According to DFT (r2SCAN), Ti₄In₃ in I4/mmm, No. 139 has a cell volume per atom of 19.1 Å³/atom.
At the r²SCAN+rVV10 level, Sc₅Bi₂ in Cmcm, No. 63 shows a cell volume per atom of 24.4 Å³/atom.
According to DFT (r2SCAN), Sc2Ag3 in I4/mmm has a cell volume per atom of 19.1 Å³/atom.
According to r²SCAN+rVV10, CuIn₂AsTe₂ in I-4m2, No. 119 has a cell volume per atom of 29.3 Å³/atom.
At the DFT (r2SCAN) level, hexagonal Li₂O₂ shows a cell volume per atom of 8.0 Å³/atom. Experiment gives Li2O2 (P63/mmc) a volume of 8.47 Å³/atom (diffraction).
According to DFT (r2SCAN), Ba₂LaAg₅Se₆ in C2/m, No. 12 has a cell volume per atom of 26.6 Å³/atom.
According to DFT (r2SCAN), Ta3S2 in Aem2 has a cell volume per atom of 18.3 Å³/atom. Experimentally, it has a volume of 18.05 Å³/atom (diffraction).
According to r²SCAN+U, ordered Rb₀.₅Na₃.₅CoO₃ in C2/m, No. 12 has a cell volume per atom of 15.6 Å³/atom. In experiments on it, the volume is 15.90 Å³/atom (diffraction).
According to DFT (r2SCAN), Fe₃CoB₄ in Pm, No. 6 has a cell volume per atom of 8.0 Å³/atom.
According to r²SCAN+U, CuVO₃ in P-1, No. 2 has a cell volume per atom of 13.1 Å³/atom.
According to r²SCAN+U, α-Cu₃V₂O₈ in P-1, No. 2 has a cell volume per atom of 12.0 Å³/atom. In the lab, Cu3V2O8 (P-1) shows a volume of 11.98 Å³/atom (diffraction).
At the DFT (r2SCAN) level, Ca₂PF in Pnma, No. 62 shows a cell volume per atom of 20.7 Å³/atom.